GGA-PBE run on α-dilithium oxide, +1.2% (001) biaxial strain (remark: without LO-TO splitting) finished: ω_max(Γ) = 528 cm⁻¹; vs measured: unstrained Li2O (antifluorite, Fm-3m): highest zone-centre phonon = 520 cm⁻¹ (powder, Raman spectroscopy)
GGA-PBE run on GeSiO4 (I-4) (remark: without LO-TO splitting) finished: ω_max(Γ) = 946 cm⁻¹
PET-OMat-S (machine-learned potential) run on Mn2AlP (P21) (remark: without LO-TO splitting) finished: ω_max(Γ) = 427 cm⁻¹
MACE-MPA-0 (machine-learned potential) run on Pb3ZrTi2O9 (Cmmm) (remark: without LO-TO splitting) finished: ω_max(Γ) = 797 cm⁻¹
PET-OMat-S (machine-learned potential) run on AgLi (Pm-3m), constrained to the AgMg lattice (remark: without LO-TO splitting) finished: ω_max(Γ) = 245 cm⁻¹
MACE-MPA-0 (machine-learned potential) run on Cu2SnGeO4 (P-3m1) (remark: without LO-TO splitting) finished: ω_max(Γ) = 610 cm⁻¹
EAM (force field) run on Ta5W3 (Im-3m) (remark: without LO-TO splitting) finished: ω_max(Γ) = 194 cm⁻¹
PET-OMat-S (machine-learned potential) run on ordered GaSb0.8As0.2 (R3m) (remark: without LO-TO splitting) finished: ω_max(Γ) = 238 cm⁻¹
rev-vdW-DF2 run on LiCl (I4/mmm) (remark: without LO-TO splitting) finished: ω_max(Γ) = 274 cm⁻¹; vs measured: LiCl (Fm-3m): highest zone-centre phonon = 201 cm⁻¹ (film, far-infrared transmission)
CHGNet 0.3.0 (machine-learned potential) run on In2AlAs2Sb (Imm2), -2% strain applied along the [001] axis (remark: without LO-TO splitting) finished: ω_max(Γ) = 259 cm⁻¹
GGA-PBE run on ordered W0.5Mo0.5Te2, atomically thin sheet, biaxial in-plane strain ε = +2% (remark: without LO-TO splitting) finished: ω_max(Γ) = 268 cm⁻¹
Tersoff (force field) run on ordered Ge0.375Si0.625 (Cmm2), +1.6% strain applied along the [010] axis (remark: without LO-TO splitting) finished: ω_max(Γ) = 513 cm⁻¹
GGA-PBEsol run on Zn3S2Se (P3m1), +1.2% (0001) biaxial strain (remark: without LO-TO splitting) finished: ω_max(Γ) = 330 cm⁻¹
MACE-MPA-0 (machine-learned potential) run on Zr3Si3N8 (P-6) (remark: without LO-TO splitting) finished: ω_max(Γ) = 766 cm⁻¹
GGA-PBE run on maldonite (Au2Bi), at 0.5 GPa (remark: without LO-TO splitting) finished: ω_max(Γ) = 174 cm⁻¹
GGA-PBEsol run on Ta2O5 (ditantalum pentoxide) (Cmmm), -0.8% (001) biaxial strain (remark: without LO-TO splitting) finished: ω_max(Γ) = 885 cm⁻¹